First-principles data

According to GGA-PBE, the (0 1 0) facet of orthorhombic W2TaTi (Cmm2) (4.5 Å thick layer) (remark: doubtful: it includes the strain energy of another functional's geometry) has a surface energy of 2.67 J/m2.

According to LDA, a Se_Cl center (next to 1 Ca and 2 Mg) in monoclinic MgCaCl4 (C2/m) (1 in every 24 substituted) has a theoretical widest gap near the Fermi level of 3.356 eV and a theoretical gap between filled and empty levels of 0.259 eV.

According to GGA-PBEsol, a neutral O_i center in orthorhombic AlP (Imm2) (-1% biaxial strain in the (110) plane, 32-atom supercell) has a largest shift of a host atom of 0.455 Å.

At the GGA-PBE level, the (1 1 0) facet of B2 AlRu (8.5 Å thick layer) shows a surface energy of 2.22 J/m2.

Measurements on Te (P3121) find a = 4.457, c = 5.927 Å (trigonal (A8)) and a density of 6.24 g/cm³ (hexagonal-rhombohedral, metallic). According to GGA-PBE, t-Te has a lattice constant a of 4.497 Å, a lattice constant c of 5.942 Å, a density of 6.109 g/cm³, a mean distance to the nearest neighbour of 2.884 Å and a shortest distance between two atoms of 2.884 Å.

Experiment gives SnSe (orthorhombic (GeS-type, Pnma)) an electron affinity of 4.03 eV ((100) face, photoemission plus optical absorption). At the rev-vdW-DF2 level, a two-dimensional (2D) nanosheet of orthorhombic SnSe (Pnma) (1-layer slab) shows an electron affinity of 3.56 eV.

At the PBE+D3(BJ) level, a two-dimensional (2D) nanosheet of trigonal HfSSe (P3m1) (2-layer) shows an electron affinity of 5.06 eV.

According to PW91, the (11-20) facet of rhombohedral ordered In0.5Al0.5Sb (R3m) (9.0 Å thick layer) has an ionization energy of 4.79 eV.